{"formula": "orthorhombic PbO", "sg": "Pmn2₁, no. 31", "case": "nanosheet, 2 monolayers", "xc": "PBE+D3(BJ)", "electron affinity χ [eV]": 2.53}
{"formula": "Sr6N2BiSb", "sg": "Fm-3m", "xc": "PET-OMAD-S (machine-learned potential)", "enthalpy of formation [eV atom⁻¹]": -0.98}
{"formula": "CaCl2-type CaBr2", "sg": "Pnnm", "case": "Se substituting for Br, 1 in 16", "xc": "DFT-PBEsol", "net spin magnetic moment per cell [Bohr magnetons]": 0.998, "maximum spin magnetic moment on a single atom [Bohr magnetons]": 0.483}
{"formula": "hexagonal InS", "sg": "P6₃/mmc, no. 194", "xc": "PBE0@PBE", "remark": "doubtful: the k-mesh, or the interpolation on it, may be too coarse", "theoretical direct gap Eg,dir [eV]": 2.216, "measured": "InS (Pnnm): smallest direct gap = 2.44 eV (single crystal, 300 K, optical measurements)"}
{"formula": "monoclinic AlSe", "sg": "C2/m, no. 12", "case": "nanosheet, 3 monolayers", "xc": "rev-vdW-DF2", "IP [eV]": 5.15}
{"formula": "hexagonal close-packed Pd(10-10) surface", "case": "t_film = 14.4 Å", "xc": "revPBE", "mean density of states in a window of roughly ±0.2 eV centred on EF [states/eV per atom]": 2.176}
{"formula": "pyrite-type PtSb₂(001) surface", "sg": "Pa-3, no. 205", "case": "t_film = 13.1 Å", "xc": "DFT-PBE", "IP [eV]": 4.60}
{"formula": "monoclinic ZrSnSSe₃", "sg": "Cm, no. 8", "case": "nanosheet, 2 monolayers", "xc": "HSE06@PBE", "theoretical energy gap [eV]": 1.42}
{"formula": "C15 Au₂Na", "case": "neutral sodium on the gold site (Na(Au)), 24-atom simulation cell, Na-rich chemical potentials", "xc": "PET-OMAD-S (machine-learned potential)", "formation energy E_f [eV]": 0.09}
{"formula": "monoclinic ordered Ga₀.₇₅Al₀.₂₅As(010) surface", "sg": "Cm, no. 8", "case": "t_film = 8.2 Å", "xc": "AM05", "remark": "doubtful: it includes the strain energy of another functional's geometry", "specific surface energy [J m-2]": 0.66}
{"formula": "beta-LiPb", "sg": "Pm-3m", "case": "neutral Pb vacancy, 32-atom cell", "xc": "MS2", "mean density of states in a window of roughly ±0.4 eV centred on EF [states/eV per atom]": 0.352}
{"formula": "rhombohedral K₄ZnAs₂(11-20) surface", "sg": "R-3m, no. 166", "case": "t_film = 5.7 Å", "xc": "PET-OMAD-S+D3(BJ) (machine-learned potential)", "specific surface energy [J m-2]": 0.40}
{"formula": "orthorhombic BaSrZrTiO₆", "sg": "Pmmm, no. 47", "xc": "SevenNet-0 (machine-learned potential)", "mean atomic volume [Å³/atom]": 13.9}
{"formula": "aurostibite (AuSb₂)", "xc": "PET-MAD-S 1.6 (machine-learned potential)", "mean atomic volume [Å³/atom]": 25.7, "measured": "volume = 24.60 Å³/atom (diffraction)"}
{"formula": "cubic MnCo₃", "sg": "Pm-3m, no. 221", "xc": "DFT-PBE", "theoretical energy gap [eV]": 0.00}
{"formula": "C15 ZrV₂", "case": "niobium substitutional on zirconium (Nb(Zr)), 1 out of 8", "xc": "DFT (r2SCAN)", "mean density of states in a window of roughly ±0.4 eV centred on EF [states/eV per atom]": 1.849}
{"formula": "β-Co(111) surface", "case": "t_film = 16.1 Å", "xc": "DFT-PBEsol", "mean distance to the closest neighbouring atom [angstrom]": 2.414, "film thickness measured between the outermost atomic centers [angstrom]": 13.92, "shortest interatomic distance d_min [angstrom]": 2.397}
{"formula": "rutile TiO2", "sg": "P42/mnm", "xc": "DFT-PBE", "theoretical widest gap in the density of states around EF [eV]": 1.823, "theoretical energy of the lowest unoccupied state relative to the highest occupied state [eV]": 1.823, "measured": "band gap = 3.0 eV (rutile, bulk)"}
{"formula": "Co2PtPd", "sg": "Pmmm", "case": "(110) surface, 8.7 Å film", "xc": "DFT-PBEsol", "mean density of states in a window of roughly ±0.2 eV centred on EF [states/eV per atom]": 1.278, "near-EF spin polarization [%]": -72.76, "maximum spin magnetic moment on a single atom [Bohr magnetons]": 1.961}
{"formula": "lithium niobate-type MgTiO₃", "xc": "DFT-PBE", "mean atomic volume [Å³/atom]": 10.6, "measured": "MgTiO3 (R-3): volume = 10.26 Å³/atom (diffraction)"}
{"formula": "orthorhombic In₂AlP₂Sb(010) surface", "sg": "Imm2, no. 44", "case": "t_film = 10.7 Å", "xc": "DFT-PBE", "IP [eV]": 4.61}
{"formula": "monoclinic HfTaSe₄", "sg": "P2/m, no. 10", "case": "nanosheet, 2 monolayers", "xc": "PBE+D3(BJ)", "mean density of states in a window of roughly ±0.2 eV centred on EF [states/eV per atom]": 0.369}
{"formula": "trigonal HfTe₂", "sg": "P-3m1, no. 164", "case": "neutral hydrogen interstitial defect (Hᵢ), supercell size: 27 atoms", "xc": "PBE+D3(BJ)", "mean density of states in a window of roughly ±0.4 eV centred on EF [states/eV per atom]": 0.276}
{"formula": "P", "case": "substitutional antimony dopant (Sb(P)) in a sheet, 12.5% Sb-doped, at an in-plane biaxial strain of +0.8%", "xc": "DFT-PBE", "remark": "doubtful", "IP [eV]": 4.69}
{"formula": "corundum-type In₂O₃", "xc": "DFT-PBE", "remark": "doubtful", "theoretical energy gap [eV]": 0.94, "measured": "optical gap = 3.7 eV (corundum (α))"}
{"formula": "zinc-blende GaSb", "sg": "F-43m", "case": "(110) surface, 6.6 Å film", "xc": "PBE+D3(BJ)", "electron affinity χ [eV]": 4.46, "measured": "electron affinity = 4.06 eV (single crystal, (110) face, photoelectric threshold minus gap)"}
{"formula": "rhombohedral Sb₂SeTe₂", "sg": "R3m, no. 160", "case": "nanosheet, 2 monolayers", "xc": "HSE06@PBE", "remark": "doubtful", "IP [eV]": 5.33}
{"formula": "HfZr2TiO8", "sg": "I-4", "case": "Lu substituting for Zr (8-fold site), 25% Lu", "xc": "DFT-PBEsol", "lattice parameter along the a axis [angstrom]": 5.040, "lattice parameter c [angstrom]": 10.41, "average bond length at the dopant site (8 nearest neighbors) [angstrom]": 2.283, "relative change in mean atomic volume [%]": 1.700}
{"formula": "monoclinic ordered Zr₀.₂₅Ti₀.₇₅Si", "sg": "Pm, no. 6", "case": "scandium substitutional on zirconium (Sc(Zr)), 1 in every 4, with -2.4% equibiaxial strain parallel to (100) in the ordered crystal's frame", "xc": "DFT (LDA)", "remark": "doubtful: it includes the strain energy of another functional's geometry", "substitution energy [eV]": 0.22}
{"formula": "trigonal TiSnSSe₃", "sg": "P3m1, no. 156", "xc": "PBE0", "theoretical widest gap in the density of states around EF [eV]": 1.379, "theoretical energy of the lowest unoccupied state relative to the highest occupied state [eV]": 1.379}
{"formula": "La3Sc", "sg": "Imm2", "xc": "DFT (r2SCAN)", "mean density of states in a window of roughly ±0.4 eV centred on EF [states/eV per atom]": 1.592}
{"formula": "trigonal Zn₆S₂SeTe₃", "sg": "P3m1, no. 156", "case": "gallium substitutional on zinc (Ga(Zn)) (site 4 of 6), dopant: Ga, 5.56%", "xc": "DFT (r2SCAN)", "remark": "doubtful: the moment doesn't fit the electron count, so bands are partly filled on this k-mesh", "net spin magnetic moment per cell [Bohr magnetons]": 0.876, "maximum spin magnetic moment on a single atom [Bohr magnetons]": 0.250}